Simulation summary

Task: estimate the rVV10 result for La2S3 in Pnma.
Answer: longitudinal sound speed 4.89 km s⁻¹, transverse sound speed cT 2.61 km s⁻¹ and θD 293 K
Experiment gives La2S3 (Pnma) a Debye temperature of 317 K (α).

Task: estimate the PBE+D3 result for palladium.
Answer: longitudinal sound speed 4.67 km s⁻¹, transverse sound speed cT 2.06 km s⁻¹ and θD 279 K
Measurements on it find a longitudinal speed of sound of 4540 m/s (fcc, 293 K), a transverse speed of sound of 1900 m/s (fcc) and a Debye temperature of 274 K (fcc).

Q: What does revPBE give for 3C-silicon carbide in F-43m, #216?
A: The longitudinal sound speed is 12.0 km s⁻¹, the transverse sound speed cT is 7.65 km s⁻¹ and the θD is 1129 K.
When it is measured, the longitudinal speed of sound is 11.2 km/s (cubic) and the Debye temperature is 1200 K (3C). When SiC (P63mc) is measured, the transverse speed of sound is 7.64 km/s (ceramic, pressureless sintered Enhanced Hexoloy, residual porosity, density 3.156 g/cm3, ultrasonic).

Task: estimate the RPBE result for hexagonal rhenium diboride.
Answer: longitudinal sound speed 7.43 km s⁻¹, transverse sound speed cT 4.64 km s⁻¹ and θD 720 K
As measured, it has a Debye temperature of 731 K (hexagonal ReB2 type, 295 K, from elastic constants, resonant ultrasound spectroscopy).

Task: estimate the AM05 result for Mg2Pb in Fm-3m.
Answer: longitudinal sound speed 3.66 km s⁻¹, transverse sound speed cT 2.17 km s⁻¹ and θD 238 K
When Mg2Pb (Fm-3m) is measured, the Debye temperature is 275 K (from elastic constants, from measured elastic constants).

Q: What does revPBE give for kagome Fe3Sn2?
A: The longitudinal sound speed is 4.59 km s⁻¹, the transverse sound speed cT is 2.61 km s⁻¹ and the θD is 338 K.

Task: estimate the revPBE+D3 result for diamond-cubic Ge in Fd-3m.
Answer: longitudinal sound speed 4.97 km s⁻¹, transverse sound speed cT 3.05 km s⁻¹ and θD 351 K
In experiments on it, the longitudinal speed of sound is 5.41 km/s, the transverse speed of sound is 3.1 km/s (293 K) and the Debye temperature is 370 K (diamond).

Q: What does rev-vdW-DF2 give for cubic strontium fluoride?
A: The longitudinal sound speed is 5.22 km s⁻¹, the transverse sound speed cT is 2.83 km s⁻¹ and the θD is 370 K.
As measured, it has a longitudinal speed of sound of 5.21 km/s (fluorite, polycrystal), a transverse speed of sound of 2.844 km/s (fluorite, 300 K, Hill average of single-crystal constants, ultrasonic pulse) and a Debye temperature of 374.7 K (fluorite, 298 K, from elastic constants, Hill average of single-crystal constants, ultrasonic pulse).

Q: What does vdW-DF3-opt2 give for rutile manganese(II) fluoride?
A: The longitudinal sound speed is 5.71 km s⁻¹, the transverse sound speed cT is 2.62 km s⁻¹ and the θD is 361 K.
As measured, MnF2 (P42/mnm) has a longitudinal speed of sound of 5.738 km/s (rutile, 298 K, isotropic Hill average from single-crystal elastic constants, resonance), a transverse speed of sound of 2.76 km/s (rutile, polycrystal) and a Debye temperature of 397.6 K (rutile, 298 K, from elastic constants, from Hill average sound velocities at room temperature, resonance).

Q: What does vdW-DF-cx give for orthorhombic iron diselenide?
A: The longitudinal sound speed is 6.02 km s⁻¹, the transverse sound speed cT is 3.68 km s⁻¹ and the θD is 476 K.
Experimentally, it has a Debye temperature of 366 K (calorimetric).

Task: estimate the PBE+D3 result for A15 triniobium aluminide.
Answer: longitudinal sound speed 5.52 km s⁻¹, transverse sound speed cT 2.34 km s⁻¹ and θD 295 K
Experimentally, Nb3Al (Pm-3n) has a longitudinal speed of sound of 5.76 km/s (polycrystal, 300 K) and a Debye temperature of 283 K (calorimetric, low-temperature specific heat).

Task: estimate the DFT-PBE result for spinel iron chromium sulfide in Fd-3m, #227.
Answer: longitudinal sound speed 5.87 km s⁻¹, transverse sound speed cT 3.19 km s⁻¹ and θD 409 K
In experiments on it, the Debye temperature is 250 K (cubic spinel, Moessbauer Debye temperature, Moessbauer spectroscopy).